Computed values

The (100) surface of HfTiCSi [Pmn21] (7.6 Å film) was studied in r²SCAN, where its calculated bandgap equals 0.00 eV.

A sheet of Ge4H (with Br for the outermost H) was studied in HSE, where its calculated bandgap equals 0.67 eV.

Experimentally, bulk MgSe (zincblende, F-43m) has a band gap of 4.0 eV. A (112̄0) slab of wurtzite magnesium selenide [P6₃mc] (film thickness 10.6 Å) was studied in HSE06@PBE, where its calculated bandgap equals 3.73 eV.

Measurements on KS2Y (R-3m) find a band gap of 4.01 eV (doped, band edge in photoluminescence excitation). Within GGA-PBE, a (112̄0) slab of KS₂Y [R3̄m] (film thickness 10.1 Å) is found to have a calculated bandgap of 2.05 eV.

Within GGA-PBEsol, a (112̄0) slab of Sc₂Si₃Y₂ [P6̄m2] (film thickness 9.4 Å) is found to have a calculated bandgap of 0.00 eV.

Within r²SCAN, a (010) slab of CoFe₂Mn [Imm2] (film thickness 8.1 Å) is found to have a calculated bandgap of 0.00 eV.

Within GGA-PBEsol, Ge₂NiRu [Pmn2₁] is found to have a calculated bandgap of 0.00 eV.

A (112̄0) slab of sodium lutetium sulfide [R3̄m] (film thickness 5.7 Å) was studied in PBE+D3, where its calculated bandgap equals 1.67 eV.

Within HSE, a thin (112̄0)-oriented layer of Al₂CaSi₂ (~8 Å thick, outermost Ca replaced by Y) is found to have a calculated bandgap of 0.00 eV.

A sheet of Sn2BiSb3Te8 [Pm] (1 layer) was studied in PBE0@PBE, where its calculated bandgap equals 1.38 eV.

Within r²SCAN, a (110) slab of C₄Nb₂TaTi [P4mm] (film thickness 8.8 Å) is found to have a calculated bandgap of 0.00 eV.

Fe₃Mn₂ [Immm] was studied in GGA-PBE (remark: doubtful), where its calculated bandgap equals 0.00 eV.